Computed values

At the DFT-PBEsol level, BeSO4 (I-4) (remark: doubtful) shows a mh* (harmonic average over directions) of 4.732 m0.

According to GLLB-SC, an ultrathin sheet of GeSb₂SeTe₃ (uniaxial Δa/a0 = +0.5%, with a the shortest lattice vector) (remark: doubtful: the k-points may have missed a band edge, or a crossing of bands) has a calculated bandgap energy of 0.53 eV.

At the DFT-PBE level, Hf2ZrSnS8 (I-42m) shows a calculated lowest direct band-gap energy E_dir of 1.252 eV.

According to DFT-PBE, NbZr2CN2 (P3m1) has a calculated bandgap energy of 0.00 eV.

According to LDA (VWN), monoclinic InAuCl₄ (C2/m) (pressurized to 1 GPa) has a calculated lowest direct band-gap energy E_dir of 0.829 eV.

According to PBE+D3, CuAu-ordered GaAs₀.₅Sb₀.₅ has a mean atomic volume of 26.4 Å3/atom.

According to TPSS, orthorhombic HfBi₂PbO₆ (Pmm2) has a mh* (harmonic average over directions) of 1.139 m0.

At the DFT-PBEsol level, monoclinic ordered Ga₀.₅In₀.₅CuO₂ (C2/m) (remark: doubtful) shows a mh* (harmonic average over directions) of 2.829 m0.

According to DFT-PBEsol, an ultrathin sheet of BiInPBr (in-plane εxx = εyy = +4%) (remark: doubtful) has an E_vac − E_VBM of 5.10 eV.

According to DFT-PBEsol, trigonal ordered Mg₀.₅Zn₀.₅O (P3m1) (ε_biax = +1% in the (0001) plane) has an energy difference ΔE with respect to the unstrained lattice of 1.323 meV per atom and a mean in-plane normal stress in the tension-positive convention of 1.891 GPa.

According to rev-vdW-DF2, monoclinic ordered Hf₀.₅Zr₀.₅Se₂ (C2/m) (ε_biax = +1% in the (100) plane) has an energy difference ΔE with respect to the unstrained lattice of 2.113 meV per atom and a mean in-plane normal stress in the tension-positive convention of 1.306 GPa.

According to MACE-MPA-0 (machine-learned potential), hexagonal CoAgO₂ (P6₃mc) (remark: without LO-TO splitting) has a highest phonon wavenumber at q = 0 (without LO–TO splitting) of 477 cm⁻¹.

According to revTPSS, gamma-P₃N₅ (ε_biax = +1.2% in the (001) plane) has a calculated lowest direct band-gap energy E_dir of 3.195 eV.

At the r2SCAN+rVV10 level, monoclinic ordered LiTa₀.₅Nb₀.₅O₃ (C2/c) shows a configurational energy (C2 ordering taken as zero) of -0.068 meV per atom.

According to DFT-PBEsol, rhombohedral ScGa₃O₆ (R3) has an electron effective mass of 0.30 m0.

At the DFT-PBEsol level, NiAs-type BiNi (-2% uniaxial deformation along [0001]) shows a N(E) within ~0.2 eV of EF of 0.629 states/eV per atom, an average band velocity magnitude at EF of 6.367 10⁵ m/s, an energy difference ΔE with respect to the unstrained lattice of 2.332 meV per atom and a tension-positive uniaxial stress of -2.142 GPa.

According to PBE+D3(BJ), trigonal ordered Sn₀.₂₅Ge₀.₆₂₅Si₀.₁₂₅ (P3m1) ([0001], [112̄0] shear strain component = +1.2%) has a N(E) within ~0.2 eV of EF of 0.106 states/eV per atom.

Experimentally, unstrained GaN (zincblende, F-43m) has a band gap of 3.3 eV (0 K, direct). According to HSE06@PBE, zincblende GaN (ε_biax = +3% in the (110) plane) has a calculated bandgap energy of 2.45 eV.

When MoSe1.5Te0.5 (alloy, P63/mmc) is measured, the optical gap is 1.42 eV (1 layer, photoluminescence peak). At the HSE06@PBE level, orthorhombic ordered MoSe₁.₅Te₀.₅ (Pmm2) ((010) biaxial strain, ε∥ = -2.25%, ε⊥ = 0) shows a calculated lowest direct band-gap energy E_dir of 1.157 eV.

At the PBE+D3(BJ) level, PbCdSe2 (P-6m2) (remark: doubtful) shows a N(E) within ~0.2 eV of EF of 0.035 states/eV per atom.

At the PBE+D3(BJ) level, trigonal ordered Hf₀.₅Zr₀.₅S₂ (P3̄m1) (uniaxial strain ∥ [11̄00]: -2.4%, transverse dimensions constant) (remark: without LO-TO splitting) shows a highest phonon wavenumber at q = 0 (without LO–TO splitting) of 355 cm⁻¹.

At the DFT-PBEsol level, rhombohedral ordered AlP₀.₅As₀.₅ (R3m) (-1.5% uniaxial deformation along [11̄00]) shows an avg. transverse strain εT of 0.399 %.

According to DFT-PBE, orthorhombic Te₂SO₉ (Cmmm) has a mean atomic volume of 13.6 Å3/atom.

According to PET-OMat-S (machine-learned potential), K6InAuS4 (R-3) has an elastic stiffness constant C44 of 5.75 GPa.

At the DFT-PBE level, a sheet of GeS (remark: doubtful: it relaxed to a cell whose proportions differ from the given one's by over 8%) shows a mean in-plane stiffness (2D Young's modulus) of 17.71 N/m.

At the PBE+D3 level, SnSi4C2Ge3 (Cm) (+1% biaxial strain in the (001) plane) shows a N(E) within ~0.2 eV of EF of 0.051 states/eV per atom.

According to rev-vdW-DF2, monoclinic SnZrS₄ (C2/m) has a volumetric mass density of 4.082 g/cm3, a mean nearest-neighbor separation of 2.568 Å, a cell parameter a of 13.20 Å, a length of lattice vector b of 3.660 Å, a lattice constant c of 6.438 Å and an angle β between the conventional lattice vectors a and c of 117.8 °.

According to r2SCAN+D3(BJ), triclinic ordered Sb₂Se₁.₅Te₁.₅ (P1̄) (ε_biax = -1% in the (001) plane) has a mean atomic volume of 29.6 Å3/atom.

According to rev-vdW-DF2, monoclinic Pb₆S₃SeTe₂ (C2/m) (remark: doubtful) has a mh* (harmonic average over directions) of 0.126 m0.

According to Tersoff (force field), tetragonal SiGe₅ (I4̄m2) (pressurized to 4.5 GPa) has a mean atomic volume of 21.1 Å3/atom.

At the DFT-r2SCAN level, HgMnSSe (R3m) shows a magnetic moment of 0.74 μ_B/atom.

At the PET-OMat-S (machine-learned potential) level, orthorhombic GaIn₂NAs₂ (Imm2) (ε_biax = +0.8% in the (010) plane) shows an energy difference ΔE with respect to the unstrained lattice of 1.019 meV per atom and a mean in-plane normal stress in the tension-positive convention of 0.914 GPa.